First-principles data

When the vanadium niobium carbide VNbC$_2$ (space group #123) (same cell size and shape as TaNbC$_2$) is calculated with PBEsol, the elastic stiffness coefficient c$_{13}$ is 88.24 GPa, the elastic stiffness coefficient c$_{33}$ is 472.3 GPa, the elastic stiffness coefficient c$_{44}$ is 160.9 GPa, the Poisson's ratio ν$_H$ in the Hill approximation is 0.187, the aggregate compressional wave velocity V$_P$ is 8.416 km/s and the polycrystalline transverse sound velocity is 5.224 km/s. We ran GFN1-xTB (tight binding) on GeSi4C5 (space group P3m1) and found that its elastic stiffness coefficient c$_{13}$ is 82.22 GPa, its elastic stiffness coefficient c$_{33}$ is 431.6 GPa and its elastic stiffness coefficient c$_{44}$ is 110.2 GPa. When Ag$_3$Cl$_2$Br (space group #139) is calculated with PBEsol, the elastic stiffness coefficient c$_{13}$ is 44.25 GPa, the elastic stiffness coefficient c$_{33}$ is 82.81 GPa, the elastic stiffness coefficient c$_{44}$ is 5.25 GPa, the Poisson's ratio ν$_H$ in the Hill approximation is 0.424, the aggregate compressional wave velocity V$_P$ is 3.287 km/s and the polycrystalline transverse sound velocity is 1.194 km/s. When EuGe2-type barium disilicide is calculated with PBEsol, the elastic stiffness coefficient c$_{13}$ is 35.10 GPa, the elastic stiffness coefficient c$_{33}$ is 75.90 GPa, the elastic stiffness coefficient c$_{44}$ is 52.35 GPa, the Poisson's ratio ν$_H$ in the Hill approximation is 0.227, the aggregate compressional wave velocity V$_P$ is 4.982 km/s and the polycrystalline transverse sound velocity is 2.961 km/s. Experimentally, BaSi2 (Pnma) has a longitudinal speed of sound of 4.1 km/s (measured sound velocity). We ran PBEsol on ScPb$_2$SbO$_6$ (space group #123) and found that its elastic stiffness coefficient c$_{13}$ is 92.42 GPa, its elastic stiffness coefficient c$_{33}$ is 295.1 GPa, its elastic stiffness coefficient c$_{44}$ is 78.68 GPa, its Poisson's ratio ν$_H$ in the Hill approximation is 0.271, its aggregate compressional wave velocity V$_P$ is 5.671 km/s and its polycrystalline transverse sound velocity is 3.177 km/s. When PWO (space group #141) is calculated with r2SCAN, the elastic stiffness coefficient c$_{13}$ is 51.53 GPa, the elastic stiffness coefficient c$_{33}$ is 141.7 GPa, the elastic stiffness coefficient c$_{44}$ is 14.58 GPa, the Poisson's ratio ν$_H$ in the Hill approximation is 0.392, the aggregate compressional wave velocity V$_P$ is 3.578 km/s and the polycrystalline transverse sound velocity is 1.506 km/s. We ran LDA on InNaSe (space group P4/mmm) and found that its elastic stiffness coefficient c$_{13}$ is -3.00 GPa, its elastic stiffness coefficient c$_{33}$ is 119.0 GPa, its elastic stiffness coefficient c$_{44}$ is 4.36 GPa, its Poisson's ratio ν$_H$ in the Hill approximation is 0.276, its aggregate compressional wave velocity V$_P$ is 3.139 km/s and its polycrystalline transverse sound velocity is 1.746 km/s. We ran PBEsol on the indium yttrium aluminum nitride InYAl$_2$N$_4$ (space group #111) and found that its elastic stiffness coefficient c$_{13}$ is 132.3 GPa, its elastic stiffness coefficient c$_{33}$ is 218.7 GPa, its elastic stiffness coefficient c$_{44}$ is 63.45 GPa, its Poisson's ratio ν$_H$ in the Hill approximation is 0.342, its aggregate compressional wave velocity V$_P$ is 6.840 km/s and its polycrystalline transverse sound velocity is 3.353 km/s.